Within revPBE+D3(BJ), ordered Sn0.25Si0.75O2 (C2) ((001) in-plane biaxial strain of -2.4%) is found to have an electron effective mass m* of 0.79 m₀.

B3Co4 (C2/c) ((100) in-plane biaxial strain of +3%) was studied in DFT-PBE, where its lattice parameter a equals 6.160 Å, its lattice parameter b equals 5.052 Å, its c equals 7.885 Å, its theoretical density equals 7.385 g/cm^3, its average nearest-neighbor distance ⟨dNN⟩ equals 1.983 Å and its smallest first-neighbour distance of boron equals 1.879 Å.

Within MACE-MPA-0 (machine-learned potential), Cu3Ni3Sn2 (Amm2) is found to have a lowest q = 0 optical phonon frequency ν_opt (minus sign if imaginary) of 82.77 cm-1.

AlAsGaSb (Pmm2) was studied in DFT-PBE, where its heat of formation equals -0.3 eV atom⁻¹.

ordered TiGe0.5Si1.5 (C222) was studied in PET-OMat-S (machine-learned potential), where its heat of formation equals -0.5 eV atom⁻¹.

F6InRb2V (P-1) was studied in PBE+U, where its average volume per atom equals 19 A^3/atom.

rutile-type nickel difluoride was studied in MACE-MPA-0 (machine-learned potential), where its average volume per atom equals 11 A^3/atom. Experiment gives it a volume of 11.11 Å³/atom (diffraction).

GaO6Sc3 (R3) ((0001) in-plane biaxial strain of -1%) was studied in rev-vdW-DF2, where its electron effective mass m* equals 1.76 m₀.

Within PET-OMAD-S (machine-learned potential), beta-trigermanium tetranitride ((0001) in-plane biaxial strain of +1.5%) is found to have a strain-induced change in total energy of 6.830 meV/atom and a mean in-plane stress (negative in compression) of 5.777 GPa.

NbSe5Te3W3 (P3m1) was studied in DFT (LDA) (remark: doubtful: it includes the strain energy of another functional's geometry), where its heat of formation equals -0.5 eV atom⁻¹.

AlGaInP3 (P3m1) (under uniaxial strain of -0.75% in the [1-100] direction) was studied in PET-OMAD-S (machine-learned potential), where its lowest q = 0 optical phonon frequency ν_opt (minus sign if imaginary) equals 53.01 cm-1.

Within DFT (LDA), HgZnSSe (R3m) (-2.4% uniaxial strain along [0001]) is found to have a strain-induced change in total energy of 3.064 meV/atom and an applied uniaxial stress (σ > 0 for tension) of -1.771 GPa.

mercury(II) sulfate (F-43m) was studied in DFT-PBE (remark: doubtful: the cell is unstable against strain in DFT), where its C11 equals 48.44 GPa, its C12 equals 51.82 GPa and its C44 equals -10.48 GPa.

ordered Sc0.25Al0.75N (Pm-3m) (under 4 GPa) was studied in PW91, where its average volume per atom equals 9 A^3/atom.

barium tungsten oxide (I4_1/amd) was studied in DFT-PBE, where its calculated bandgap equals 4.5 eV.

A nanosheet of palladium dibromide (cell parameters taken from NiBr2) was studied in DFT (LDA), where its vacuum work function equals 5.3 eV.

Within DFT-r2SCAN, WC-type niobium(III) nitride ((10-10) in-plane biaxial strain of +2.4%) is found to have a D(E) averaged from about 0.2 eV below to about 0.2 eV above EF of 0.068 states/eV per atom.

Within DFT-r2SCAN, a nanosheet of FeH2O2 (+0.5% equibiaxial in-plane strain) is found to have a calculated bandgap of 0.2 eV.

Within HSE06@PBE, ordered Ge0.5Si0.5O2 (P2_1) ((001) in-plane biaxial strain of +3%) is found to have a calculated minimum direct band gap of 6.222 eV.

S6SnZn5 (P3m1) was studied in HSE06+D3(BJ), where its calculated minimum direct band gap equals 1.350 eV.

Ga4SSeTe2 (Cm) was studied in PBE+D3(BJ), where its shear sound speed (polycrystalline) equals 1.853 km/s and its ΘD (elastic) equals 205.7 K.

oldhamite (calcium monosulfide) (biaxially strained by +1.5% in the (001) plane, cell otherwise fixed) was studied in DFT-PBE (remark: doubtful), where its electron effective mass m* equals 0.45 m₀.

Within DFT-r2SCAN, a nanosheet of ordered In0.5Ga0.5Se (remark: doubtful) is found to have an electron affinity of 4.1 eV.

NbO6Pb2Sb (Amm2) was studied in DFT (LDA) (remark: doubtful: it includes the strain energy of another functional's geometry), where its heat of formation equals -1.9 eV atom⁻¹.